Calculations on TaRuBi (F-43m, no. 216) with GGA-PBEsol yield a lowest optical phonon frequency at Γ (imaginary shown as negative) of 138.0 1/cm and a birefringence (n_e − n_o) of 0.000.
Calculations on Rh2ZnIn (P4/mmm, no. 123) with mBEEF yield a calculated band gap of 0.00 eV.
With vdW-DF2, we obtain for NiCuAl2 (P-6m2, no. 187) a calculated band gap of 0.00 eV.
With HSE, we obtain for TaNbCN (Pmm2) a density of states within about 0.2 eV of the Fermi energy of 0.431 states/eV per atom and an average electron speed at the Fermi level of 4.497 10⁵ m/s.
With HSE, we obtain for LaCu2Ga3 (P6/mmm, no. 191) (biaxial ε_∥ = -0.8%, (10-10) plane) a calculated band gap of 0.00 eV.
Calculations on Sr2ZnO2ClBr (I4mm, no. 107) with GGA-PBEsol yield a Θ_D (elastic) of 311.0 K.
With GGA-PBEsol, we obtain for SrAl2C2 (P-3m1, no. 164) (biaxial ε_∥ = +0.5%, (0001) plane) a strain energy E_s of 0.578 meV per atom and an average in-plane stress (tensile positive) of 1.479 GPa.
With r²SCAN, we obtain for Na5CuO4 (C2/m, no. 12) (remark: doubtful) a hole effective mass m_h* harmonically averaged over directions of 7.888 m0.
Calculations on ZnSnP2 (zinc tin phosphide) (P-4m2, no. 115) (+1.6% biaxial (001) strain at constant perpendicular cell length) with HSE yield a calculated minimum direct band gap of 1.247 eV. Experiment gives unstrained ZnSnP2 (chalcopyrite, I-42d) a band gap of 1.64 eV (photoelectrochemical measurement).
With HSE06+BSE, we obtain for Ba2H2BrCl3 (Pm) an electron–hole binding energy of the lowest direct excitonic state of 0.883 eV and a 589 nm refractive index with excitonic contributions included of 1.929.
With SevenNet-l3i5 (machine-learned potential), we obtain for HgCu3S3Te (R3m, no. 160) a B_0 of 70 GPa.
With MACE-MPA-0 (machine-learned potential), we obtain for LiIBr2 (P63/mmc, no. 194) an elastic stiffness coefficient c44 of 3.83 GPa, a Poisson's ratio ν_H in the Hill approximation of 0.351, a v_L (polycrystal) of 2.888 km/s, a transverse wave speed c_T in a polycrystalline solid of 1.384 km/s and a Θ_D (elastic) of 147.5 K.